First-principles data

We ran HISS+SOC on K2NaTa3O9 in P-3m1 and found that its volume is 12.4 Å³ per atom.
When HfRuIrTl in F-43m is calculated with LDA, the volume is 16.5 Å³ per atom.
We ran SevenNet-0 (machine-learned potential) on TaVIr6Al4 in I4/mmm (uniaxial [001] strain of -1.2%) and found that its volume is 14.1 Å³ per atom.
We ran MACE-MPA-0 (machine-learned potential) on NaHg2GaTe4 in I-42m and found that its volume is 36.5 Å³ per atom.
We ran PET-OMAD-S (machine-learned potential) on β-NaN3 and found that its volume is 14.6 Å³ per atom.
We ran r2SCAN+rVV10 on WCo in P4/mmm and found that its volume is 12.7 Å³ per atom.
In experiments on unstrained Bi2O2Se (I4/mmm), the volume is 18.49 Å³/atom (diffraction). We ran r2SCAN+D3(BJ) on Bi2O2Se in I4/mmm (+1% uniaxial strain along [100]) and found that its volume is 18.4 Å³ per atom.
Experimentally, NaAuTe (P63/mmc) has a volume of 25.54 Å³/atom (diffraction). We ran AM05 on NaAuTe in F-43m and found that its volume is 25.9 Å³ per atom.
When Li2TlBiBr6 in R-3 is calculated with GAM, the volume is 36.4 Å³ per atom.
When SrTbZn2Ga2 in P-3m1 is calculated with HSE, the volume is 22.9 Å³ per atom.
When Y2ScInN4 in P4/mmm (biaxial ε∥ = -1.5%, (001) plane) is calculated with LDA, the volume is 12.7 Å³ per atom.
We ran rVV10 on Sn2Hg2SeTe3 in R3m and found that its volume is 30.1 Å³ per atom.
We ran Stillinger-Weber (force field) on ZnHg3Se2STe in Pm and found that its volume is 27.2 Å³ per atom.
As measured, RhMn (Pm-3m) has a volume of 14.10 Å³/atom (diffraction). We ran AM05 on CsCl-type RhMn and found that its volume is 13.2 Å³ per atom.
We ran GGA-PBEsol on Ta2MoIr in P4/mmm and found that its volume is 16.1 Å³ per atom.
We ran HSE on RbNaCdO2 in C2/m and found that its volume is 18.0 Å³ per atom.
As measured, IrSn (P63/mmc) has a volume of 19.05 Å³/atom (diffraction). We ran GGA-PBEsol on NiAs-type IrSn and found that its volume is 19.2 Å³ per atom.
We ran SevenNet-0 (machine-learned potential) on Na2ThPbSeS3 in Pm and found that its volume is 26.3 Å³ per atom.
We ran r²SCAN on Cd7Sn3 in C2/m and found that its volume is 23.7 Å³ per atom.
When Rb2Mg2PBi in P4mm is calculated with r²SCAN, the volume is 31.1 Å³ per atom.
We ran OFR2 on Ni2SnIn in P4/mmm and found that its volume is 15.1 Å³ per atom.
We ran HSE on stannite Cu2ZnSiTe4 in I-42m (under an applied pressure of 3 GPa) and found that its volume is 25.6 Å³ per atom.
We ran GGA-PBEsol on Au2HgGeTe4 in I-42m and found that its volume is 31.0 Å³ per atom.
We ran r²SCAN on Pt3Sb in P63/mmc and found that its volume is 16.8 Å³ per atom.
We ran LDA on Y2Ni2Te in P-6m2 and found that its volume is 20.8 Å³ per atom.
When rhombohedral BiAlO3 in R3c is calculated with r2SCAN+D3(BJ)-ATM, the volume is 11.0 Å³ per atom.
When Ba2MgSeO6 in Fm-3m is calculated with GAM, the volume is 13.3 Å³ per atom.
When Ta2NiIrPt2Zn2 in C222 (+1.6% biaxial strain in the (001) plane) is calculated with r²SCAN, the volume is 14.9 Å³ per atom.
We ran MACE-MPA-0 (machine-learned potential) on Y2NBi in P4/nmm and found that its volume is 23.3 Å³ per atom.
When Mo2RuRh3Si2 in I4mm is calculated with MS-PBEl, the volume is 13.5 Å³ per atom.
When ZrHfGe2Sb2 in P4mm is calculated with HSE, the volume is 20.7 Å³ per atom.
We ran LDA on Zn4S2SeTe in Pm (uniaxial [100] strain of +0.8%) and found that its volume is 21.6 Å³ per atom.